Calculated properties

Within r²SCAN+rVV10, Nb2Se3 (P21/m, monoclinic) is found to have a formation energy of -1.02 eV per atom. KLiHgTe2 (I-4m2, tetragonal) was studied in DD-r²SCANH with spin-orbit coupling, where its excess of the least direct gap over the band gap by DD-r2SCANH equals 0.00 eV. Within AMSET without the carriers' screening of phonons (r²SCAN's bands fitted to HSE06's, with spin-orbit coupling), Cu2Al2TeSe3 (C2, monoclinic) is found to have a mobility of electrons at 600 K by AMSET of 202 cm²/(V s), a peak power factor with electrons at 600 K by AMSET of 7.0 μW/(cm K²), a Seebeck coefficient with 10¹⁹ electrons per cm³ at 600 K by AMSET of -185 μV/K, a peak figure of merit with electrons at 600 K for an assumed lattice of 0.34, a mobility of electrons at 600 K by AMSET along the second-best axis of 200 cm²/(V s) and a rate at which polar phonons scatter electrons in the pure crystal at 600 K of 41.5 per ps. CrN2 (P63/mmc, hexagonal) was studied in r2SCAN (remark: without LO-TO splitting), where its highest zone-center phonon frequency equals 1201 cm⁻¹. α-AgGaO2 was studied in Boltzmann equation in the hybrid HSE06, where its share of the lattice thermal conductivity that is tunnelling between modes at 300 K by the Boltzmann equation in HSE06 equals 0.80 %, its ratio of the best direction's lattice thermal conductivity to the worst's at 300 K by the Boltzmann equation in HSE06 equals 1.50, its lattice thermal conductivity in its worst direction at 300 K by the Boltzmann equation in HSE06 equals 18.93 W/(m K), its mean width of the phonons, as a share of their frequency, at 300 K by the Boltzmann equation in HSE06 equals 1.64 %, its mean lattice thermal conductivity at 300 K by the Boltzmann equation in HSE06 equals 22.07 W/(m K) and its mean lattice thermal conductivity in HSE06 at 300 K in grains of 20 nm equals 8.17 W/(m K). A (10-16)-oriented surface of ordered W0.75Mo0.25S2 (P-6m2, hexagonal) was studied in r²SCAN+rVV10 (remark: may be polar), where its surface energy equals 1.41 J/m². Within r2SCAN, Gd3Sb5O12 (I-43m) is found to have a volume of 16.1 Å³ per atom. Experimentally, it has a volume of 15.99 Å³/atom (diffraction). A (112)-oriented surface of SrMgSn (Pnma, orthorhombic) was studied in r2SCAN, where its work function equals 3.37 eV. Ca(VO)2(PO4)2 (Fdd2) was studied in r²SCAN+U, where its volume equals 11.1 Å³ per atom. As measured, it has a volume of 11.15 Å³/atom (293 K, diffraction). Within HSE06, CdGaSbS (R3m, rhombohedral) is found to have a formation energy of -0.50 eV per atom. ScSb3Te6 (R-3m) was studied in r²SCAN+rVV10, where its density equals 6.03 g/cm³, its energy above competing phases equals 8 meV/atom and its cohesive energy equals 3.21 eV/atom. ZnInAlS4 (I-4, tetragonal) was studied in HSE06, where its highest vibration at Γ, without the longitudinal shift, in HSE06 equals 449 cm⁻¹, its strength of the strongest infrared line in HSE06 equals 686 km/mol per formula unit, its strength per volume of all the infrared lines in HSE06 equals 15.63 km/mol per Å³ and its share of the strongest infrared line in the strength of all, in HSE06 equals 27 %. Within r2SCAN, CeCr2Si2C (P4/mmm, tetragonal) is found to have a formation energy of -0.44 eV per atom. Within HSE06, β-CdIn2Se4 (I-4, tetragonal) is found to have a calculated least direct gap of 1.85 eV and a calculated band gap with spin-orbit coupling of 1.71 eV. Experimentally, it has a smallest direct gap of 1.49 eV (β, absorption edge) and a band gap of 1.3 eV (β, indirect, absorption edge). V3N2 (Pmn21, orthorhombic) was studied in r2SCAN, where its formation energy equals -1.12 eV per atom. Within a fit to the RPA's screening (on r²SCAN's bands), Al2Ge4O11 (P-1, triclinic) is found to have an inverse range of the screening of 1.45 Å⁻¹.